First-principles data

crystal	space group	system	experiment	functional	remark	result
rock-salt SnS	Fm-3m	-	SnS (Pnma): shear modulus = 23.11 GPa (polycrystal, 97% dense, ultrasonic speeds), Young's modulus = 39.6 GPa (ultrasonic pulse echo), Poisson's ratio = 0.251 (polycrystal, 97% dense, ultrasonic longitudinal and transverse speeds)	DFT-LDA	-	G_H 36.26 GPa; modulus of elasticity (Hill average) 91.82 GPa; elastic constant C11 168.7 GPa; elastic constant C12 13.80 GPa; elastic constant C44 20.61 GPa; Poisson's ratio (Hill) 0.266
Pt2Si	No. 62	-	-	GGA-PBEsol	-	mean density of states in a window of roughly ±0.4 eV centred on E_F 0.165 states/eV per atom
CdSe	Fm-3m	-	CdSe (P63mc): volume = 28.05 Å³/atom (diffraction)	PET-OMat-S (machine-learned potential)	-	cell volume per atom 24 Å³ per atom
Al	-	-	-	GGA-PBEsol	-	mean density of states in a window of roughly ±0.2 eV centred on E_F 0.403 states/eV per atom; avg. Fermi velocity v_F 14.19 10⁵ m/s
CdCl2	-	atomically thin sheet	-	rSCAN	-	formation energy per atom -1.4 eV/atom
Cr4Ga4Al13	No. 216	-	-	GGA-PBE	-	cell volume per atom 16 Å³ per atom
In2PAs	No. 31	-1% strain applied along the [100] axis	-	GGA-PBE	-	elastic strain energy 0.788 meV atom⁻¹; applied uniaxial stress (σ > 0 for tension) -0.779 GPa
Li2Sn2C3	No. 160	-	-	GGA-PBE	-	mean density of states in a window of roughly ±0.2 eV centred on E_F 0.346 states/eV per atom
In3GaAlP5	No. 44	under +3.6% shear between [100] and [010]	-	LAK	-	directional harmonic mean hole mass ⟨1/m_h*⟩⁻¹ 0.280 mₑ
NbMo2ReS8	No. 187	-	-	PBE+D3(BJ)	-	cell volume per atom 18 Å³ per atom
Pt6GeSi	No. 123	pressurized to 1.5 GPa	-	vdW-DF-cx	-	mean density of states in a window of roughly ±0.2 eV centred on E_F 0.361 states/eV per atom
MgZnO2	No. 156	-3% equibiaxial strain in (0001)	-	DFT-LDA	-	cell volume per atom 11 Å³ per atom
L10-ordered FePt	-	+0.5% equibiaxial strain in (001)	unstrained FePt (P4/mmm): net moment = 1.7 μB/atom	DFT-LDA	-	net spin moment 1.5 μB per atom
1T-SnSe2	P-3m1	-	band gap = 1.0 eV	GW (G0W0@PBE)	-	calculated band gap 0.7 eV
YNbO4	P-4m2	-	YNbO4 (monoclinic fergusonite, C2/c): band gap = 4.55 eV (powder, UV-vis diffuse reflectance)	HSE06@PBE	-	calculated minimum direct energy gap 4.045 eV
kesterite-type Cu2ZnSnSe4	-	+3% equibiaxial strain in (100)	unstrained Cu2ZnSnSe4 (I-42m): volume = 22.93 Å³/atom (diffraction)	SevenNet-0 (machine-learned potential)	-	cell volume per atom 24 Å³ per atom
RuMo4	No. 139	-	-	GGA-PBE	-	cell volume per atom 16 Å³ per atom
TiSi2O6	No. 5	-	-	SevenNet-l3i5+D3(BJ) (machine-learned potential)	-	formation energy per atom -2.9 eV/atom
BaSrMo2O6	P4/mmm	-3.6% biaxial strain in the (001) plane, other dimensions held	-	GGA-PBE	-	mean density of states in a window of roughly ±0.2 eV centred on E_F 0.341 states/eV per atom; elastic strain energy 54.06 meV atom⁻¹; average in-plane stress (tensile positive) -19.95 GPa
SmDyCrSi2	No. 12	-	-	GGA-PBE	-	cell volume per atom 21 Å³ per atom
WSeTe	No. 164	-	-	RPBE	doubtful: it includes the strain energy of another functional's geometry	formation energy per atom -0.2 eV/atom
GeSb2SeTe3	No. 160	-1.5% equibiaxial strain in (0001)	-	HSEsol	doubtful: the gap is so narrow that the bands may be crossed or inverted	calculated minimum direct energy gap 0.130 eV
Co2Pt5NiSi8	No. 8	-	-	DFT-LDA	-	mean density of states in a window of roughly ±0.4 eV centred on E_F 0.252 states/eV per atom
HfZrNb2N4	No. 25	+1% equibiaxial strain in (001)	-	GGA-PBEsol	-	mean density of states in a window of roughly ±0.2 eV centred on E_F 0.427 states/eV per atom; elastic strain energy 4.094 meV atom⁻¹; average in-plane stress (tensile positive) 6.093 GPa